According to TM, a rhodium-on-tungsten substitution in α-tungstia [P4/ncc] (12.5% Rh doping) (remark: doubtful: the moment doesn't fit the electron count, so bands are partly filled on this k-mesh) has a net spin moment of the cell of 1.694 μB and a largest spin moment on one atom of 0.673 μB.
According to DFT-r2SCAN, a sulfur-on-antimony substitution in a sheet of SbSeO (1/10 substitution) (remark: doubtful: it includes the strain energy of another functional's geometry) has a substitution energy of 2.1 eV.
At the DFT-r2SCAN level, Zn2Ge3O8(100) [C2/m] (4.8 Å slab) shows an ionization potential of 6.6 eV.
At the DFT-HSE06 level, the (110) surface of V3Rh2Pt [P4/mmm] (5.7 Å film) shows a work function of 4.6 eV.
According to DD-r2SCANH, a sulfur-on-oxygen substitution (site 1 of 3) in MgZn2O3 [Cc] (1/18 substitution) has a calculated widest gap near the Fermi level of 4.151 eV and a calculated gap between filled and empty levels of 4.151 eV. When MgZn2O3 (alloy, P63mc) is measured, the band gap is 3.99 eV (film, optical transmission).
According to DFT-r2SCAN, a neutral molybdenum antisite on the titanium site in TiMo7 [R-3m] (32-atom supercell) has a mean outward shift of the defect site's first shell of neighbours of -0.018 Å and a largest shift of a host atom of 0.026 Å.
At the SCAN+rVV10 level, Ba2MgAl2As4(010) [C2/m] (4.0 Å slab) (remark: doubtful: it includes the strain energy of another functional's geometry) shows a surface energy of 0.6 J/m².
At the DFT-PBEsol level, a neutral vacancy on the carbon sublattice (site 2 of 2) in Zr5C4N [Immm] (30-atom supercell, referenced to the pure elements) shows a formation energy of 1.2 eV.
According to DFT-PBEsol, Zr4N5 [C2/m] has a bulk modulus of 220 GPa.
At the r2SCAN+rVV10 level, CaPdAuGa2(100) [P4/nmm] (6.3 Å slab) (remark: doubtful) shows a density of states within about 0.2 eV of the Fermi level of 0.447 states/eV per atom.
According to DFT-r2SCAN, baddeleyite-type scandium oxide fluoride(010) (5.1 Å slab) has a mean distance to the nearest neighbour of 1.961 Å, a distance between the film's outermost nuclei of 4.081 Å and a shortest distance between two atoms of 1.864 Å.
According to DFT-PBEsol, Te substituting for B in Ta3B2 [P4/mbm] (1 in 12) has a density of states within about 0.4 eV of the Fermi level of 0.267 states/eV per atom.